Calculated properties

GaAlSb2 in P-4m2, -3% biaxial strain in the (001) plane | PET-OMAD-S (machine-learned potential) | volume 27.9 Å³ per atom
YLuO3 in P3m1 | GGA-PBEsol | volume 12.7 Å³ per atom
Co6 Ge6 Mg1 in #191 | PET-OMAD-S (machine-learned potential) | volume 12.7 Å³ per atom; vs experiment: volume = 13.27 Å³/atom (diffraction)
hcp Ag in P63/mmc | PET-OMAD-S (machine-learned potential) | volume 16.6 Å³ per atom; vs experiment: volume = 17.81 Å³/atom (diffraction)
ilmenite-type SnMnO3, pressure: 5 GPa | PET-OMat-S (machine-learned potential) | volume 12.2 Å³ per atom; vs experiment: SnMnO3 (R-3) at ambient pressure: volume = 12.02 Å³/atom (diffraction)
sphalerite (ZnS) | Stillinger-Weber (force field) | volume 19.7 Å³ per atom; vs experiment: volume = 19.09 Å³/atom (diffraction)
Cu2 Ni1 Pt1 in #160 | EAM (force field) | volume 12.2 Å³ per atom
Ti5C2N3 in C2/m, +1.5% biaxial strain in the (001) plane | PET-OMat-S (machine-learned potential) | volume 10.1 Å³ per atom